Calculated properties

- MnTi3 in #221: AM05 formation energy 0.10 eV per atom
- NbVO4 in #65: SCAN (remark: doubtful: it includes the strain energy of another functional's geometry) formation energy -2.84 eV per atom
- PtMo2TiTe8 in #25: DFT-LDA (remark: doubtful: it includes the strain energy of another functional's geometry) formation energy -0.34 eV per atom
- Nb3VN4 in Pm-3m: MACE-MPA-0 (machine-learned potential) formation energy -0.94 eV per atom
- InCu4 in #187: PET-OMat-S (machine-learned potential) formation energy 0.22 eV per atom
- FeMg7Ge4O16 in #2: PBE+U formation energy -2.62 eV per atom
- Pb3Ge5 in #25: r²SCAN formation energy 0.21 eV per atom
- chalcopyrite silver indium ditelluride: r²SCAN (remark: doubtful: it includes the strain energy of another functional's geometry) formation energy -0.37 eV per atom [experimental value: formation enthalpy = -115.1 kJ/mol, or -0.2982 eV/atom (powder, 298 K, solid-state EMF at 420-489 K)]
- BiNi2Y2Sb in #160: GGA-PBEsol formation energy -0.84 eV per atom
- FeBrCl in P4/nmm: GGA-PBE formation energy -0.21 eV per atom
- cadmium(II) selenide in #194: PET-MAD-S 1.6 (machine-learned potential) formation energy -0.68 eV per atom [experimental value: CdSe (α (hexagonal), P63mc): formation enthalpy = -136 kJ/mol (298 K)]
- PbCs2GeBr6 in #225: WC (remark: doubtful: it includes the strain energy of another functional's geometry) formation energy -1.32 eV per atom
- Zr2LaNaO6 in #44: GGA-PBEsol (remark: doubtful: it includes the strain energy of another functional's geometry) formation energy -3.31 eV per atom
- MoTiN2 in #123: RPBE (remark: doubtful: it includes the strain energy of another functional's geometry) formation energy -0.91 eV per atom
- BaPbHf2O6 in P4/mmm: GGA-PBE (remark: doubtful: it includes the strain energy of another functional's geometry) formation energy -3.01 eV per atom
- Mo2Co3Ni3 in P4mm: SCAN (remark: doubtful: it includes the strain energy of another functional's geometry) formation energy 0.16 eV per atom
- AlGaIn2N4 in #39: PET-OMat-S (machine-learned potential) formation energy -0.44 eV per atom
- GaScTe2H2 in #25: GGA-PBEsol formation energy -0.37 eV per atom
- TaTiSi2 in #187: PET-OMAD-S (machine-learned potential) formation energy -0.47 eV per atom
- Sn4Fe7 in #187: PET-OMat-S (machine-learned potential) formation energy 0.15 eV per atom
- WMoSe4 in P-6m2: r²SCAN+rVV10 (remark: doubtful: it includes the strain energy of another functional's geometry) formation energy -0.67 eV per atom
- Y3Mn2Sb3O14 in R-3m: PBE+U formation energy -2.73 eV per atom
- PdCo3Ge2Si2 in Pm: rev-vdW-DF2 (remark: doubtful: it includes the strain energy of another functional's geometry) formation energy -0.39 eV per atom
- NbRhCo2 in P4/mmm: r²SCAN (remark: doubtful: it includes the strain energy of another functional's geometry) formation energy -0.17 eV per atom
- Y6GaAlN8 in P3m1: GGA-PBE (remark: doubtful: it includes the strain energy of another functional's geometry) formation energy -1.34 eV per atom
- HfZr2SnO8 in I-4: MACE-MPA-0 (machine-learned potential) formation energy -3.09 eV per atom
- In5As2Sb3 in R3m: PET-OMat-S (machine-learned potential) formation energy -0.14 eV per atom
- η-Sn4Au in #68: GGA-PBEsol formation energy -0.13 eV per atom [experimental value: Sn4Au (η, Aea2): formation enthalpy = -38.7 kJ/mol (273 K)]
- GaInYSb3 in #12: LAK (remark: doubtful: it includes the strain energy of another functional's geometry) formation energy -0.15 eV per atom
- Pt2GeSi in P21/c: GGA-PBE formation energy -0.57 eV per atom
- Mo3VS8 in #44: optB88-vdW formation energy -1.07 eV per atom
- CrNbTe4 in P2/m: rev-vdW-DF2 formation energy -0.26 eV per atom